Computed values

formula	space group	system	functional	remark	result	observed
In2Cu3Ni	P-3m1	+1.2% biaxial strain in the (10-10) plane	DFT-PBEsol	-	mean density of states in a window of roughly ±0.2 eV centred on EF 0.307 states/eV per atom; energy relative to the unstrained structure 1.739 meV per atom; mean in-plane normal stress in the tension-positive convention 1.676 GPa	-
Sn2Pb3MgTe6	C2/m	at 8 GPa	DFT (LDA)	doubtful: the gap is so narrow that the bands may be crossed or inverted	calculated electronic band gap 0.13 eV	-
Ga3RuCaLi	R3m	-0.75% biaxial strain in the (0001) plane	PET-OMAD-S (machine-learned potential)	-	energy relative to the unstrained structure 0.834 meV per atom; mean in-plane normal stress in the tension-positive convention -1.033 GPa	-
BN	F-43m	+1.5% shear strain between [110] and [001]	non-SCC DFTB (tight binding)	without LO-TO splitting	highest-frequency Γ mode without LO–TO splitting 907 1/cm	unstrained BN (zinc blende (cubic), F-43m): highest zone-centre phonon = 1056 cm⁻¹ (Raman scattering)